Formula; Symmetry; Functional; Computed band gap [eV]; experimental value
CrTcO4; I41md; HSE; 0.3; -
sodium osmium oxide NaOsO3; Pnma; r²SCAN; 0.6; band gap = 0.1 eV (extrapolated to 0 K, by optical conductivity)
V-Pd-Au compound V2Pd4Au3; Immm; r²SCAN; 0.0; -
SrAgAl; Imm2; r²SCAN; 0.0; -
titanium chromium carbide Ti4CrC3; Pbcm; r²SCAN; 0.0; -
V2Cr3Si; P-3m1; r²SCAN; 0.0; -
molybdenum carbide Mo3C2; R-3c; r²SCAN; 0.0; Mo3C2 (complex hexagonal, P63/mmc): band gap = 0 eV (a metal, no gap)
thorium chromium germanide ThCr2Ge2; I4/mmm; GGA-PBEsol; 0.0; -
strontium vanadium oxide SrVO3; P-3m1; r²SCAN; 0.0; -
chromium selenide CrSe; I4/mmm; r²SCAN; 0.2; -
indium vanadium oxide InVO3; C2; r2SCAN+U; 1.1; -
OsCr3O6F2; P21212; HSE; 1.9; -